Calculated properties

1. Cr2O3 (R-3c): vdW-DF2 E_f -2.3 eV per atom [experiment: formation enthalpy -1140 kJ/mol (trigonal, 298 K)]
2. YAP (YAlO3): HSEsol E_f -3.6 eV per atom [experiment: formation enthalpy -1813.4 kJ/mol (perovskite, 298 K)]
3. Zn3P2S8 (P-4n2): r²SCANh E_f -0.6 eV per atom
4. cubic perovskite SrTiO3: BEEF-vdW, with its ensemble's spread E_f -3.2 eV per atom [experiment: formation enthalpy -1670.7 kJ/mol, or -3.4631 eV/atom (cubic, 298 K)]
5. AgAuTe4 (P2/c): B3LYP E_f -0.1 eV per atom
6. cubic NbN: DFT (r2SCAN) E_f -1.1 eV per atom [experiment: NbN (phase not stated): formation enthalpy -59 kcal/mol, or -1.28 eV/atom (298 K)]
7. perovskite YTiO3 (Pnma): B3LYP E_f -3.6 eV per atom
8. Bi2Ga4O9 (Pbam): vdW-DF3-opt2 E_f -1.8 eV per atom
9. CaTi2O4-type MgCr2O4: vdW-DF3-opt2 E_f -2.3 eV per atom [experiment: MgCr2O4 (Fd-3m): formation enthalpy -1786.1 kJ/mol (298 K)]
10. AgAsSe2 (R-3m): r²SCAN+rVV10 E_f -0.1 eV per atom [experiment: AgAsSe2 (phase not stated): formation enthalpy -54.4 kJ/mol (298 K, EMF)]
11. orthorhombic GeS (Pnma): revPBE+D3 (remark: D3 may have made this false) E_f -0.4 eV per atom [experiment: formation enthalpy -69 kJ/mol, or -0.358 eV/atom (orthorhombic)]
12. Ba3V4O13 (C2/c): DFT-PBE (remark: it relaxed far from the starting structure) E_f -2.8 eV per atom
13. cubic AlP: LAK E_f -0.8 eV per atom [experiment: formation enthalpy -166.5 kJ/mol (single crystal, 298 K)]
14. ThSi2-type BaGe2 (I41/amd): r²SCAN+D3 E_f -0.6 eV per atom
15. alpha-quartz GeO2: DFT-PBE E_f -1.6 eV per atom [experiment: formation enthalpy -1.904 eV/atom (quartz type)]
16. orthorhombic Ag8SnSe6: PBE0 (remark: it relaxed far from the starting structure) E_f -0.3 eV per atom [experiment: formation enthalpy -320 kJ/mol, or -0.221 eV per atom (from the EMF of concentration cells)]
17. TlCuSe2 (I-42d): r²SCAN+D3 E_f -0.3 eV per atom [experiment: formation enthalpy -97.2 kJ/mol (298 K, EMF)]
18. AlB2-type LuB2: hybrid DFT (HSE06) E_f -0.7 eV per atom
19. orthoferrite YbFeO3: revPBE E_f -2.0 eV per atom
20. Rb3Nb2AsSe11 (Cc): optB88-vdW E_f -0.8 eV per atom
21. HfRh (Pm-3m), on the r2SCAN structure: RPA E_f -0.8 eV per atom [experiment: formation enthalpy -191.6 kJ/mol (experimental value quoted from Topor and Kleppa)]
22. monoclinic Ga2S3 (Cc): DFT-PBE E_f -0.7 eV per atom [experiment: formation enthalpy -516 kJ/mol (298 K, thermochemical tables)]
23. C15 YIr2 (Fd-3m): vdW-DF2 E_f -0.9 eV per atom [experiment: formation enthalpy -178 kJ/mol (give or take 0.029, by direct-synthesis calorimetry)]
24. rock-salt ThC (Fm-3m): rVV10 E_f -0.3 eV per atom [experiment: formation enthalpy -123.8 kJ/mol (face-centred cubic, 298 K)]
25. rock-salt RbI (Fm-3m): r²SCAN, corrected for spin-orbit coupling E_f -1.7 eV per atom [experiment: formation enthalpy -330.6 kJ/mol (298 K, thermochemical tables)]
26. CoSb2O6 (P42/mnm): r²SCAN+D4 E_f -1.6 eV per atom
27. PtHg2 (P4/mmm): MS2 E_f -0.1 eV per atom [experiment: formation enthalpy -44.4 kJ/mol, or -0.1534 eV/atom (quoted)]
28. rock-salt HoN: hybrid DFT (HSE06) E_f -1.8 eV per atom [experiment: formation enthalpy -356 kJ/mol, or -1.84 eV/atom (rock salt)]
29. CsBi4Te6 (C2/m): BEEF-vdW E_f -0.4 eV per atom
30. Ba4Ru3O10 (Cmce): BLYP E_f -2.0 eV per atom
31. C54-TiSi2: hybrid DFT (HSE06) E_f -0.6 eV per atom [experiment: formation enthalpy -0.62 eV/atom (orthorhombic)]
32. CsSnI3 (Pnma): BLYP (remark: it relaxed far from the starting structure) E_f -1.0 eV per atom